Mo₅Ge₃ (molybdenum germanide) (P6₃/mcm, no. 193); r²SCAN+D3; volume: 15.0 Å³/atom
gamma-TiAl (P4/mmm); rev-vdW-DF2; volume: 16.0 Å³/atom
spinel MnFe2O4 (Fd-3m); LAK; volume: 11.2 Å³/atom [lab value: volume 10.96 Å³/atom (diffraction)]
LiV₃O₈ (lithium vanadium oxide) (P2₁/m, no. 11); PBE0; volume: 11.3 Å³/atom [lab value: volume 11.48 Å³/atom (diffraction)]
UAs₂ (uranium arsenide) (P4/nmm, no. 129); HSEsol; volume: 21.4 Å³/atom [lab value: volume 21.15 Å³/atom (diffraction)]
Pt2Al3 (P-3m1); r²SCAN-L; volume: 16.1 Å³/atom
sulvanite-type NbCu₃S₄; BLYP; volume: 23.1 Å³/atom [lab value: volume 20.80 Å³/atom (294 K, diffraction)]
Tl₃CuNb₂Se₁₂ (thallium copper niobium selenide) (P2₁/c, no. 14); rVV10; volume: 27.5 Å³/atom [lab value: volume 26.09 Å³/atom (175 K, diffraction)]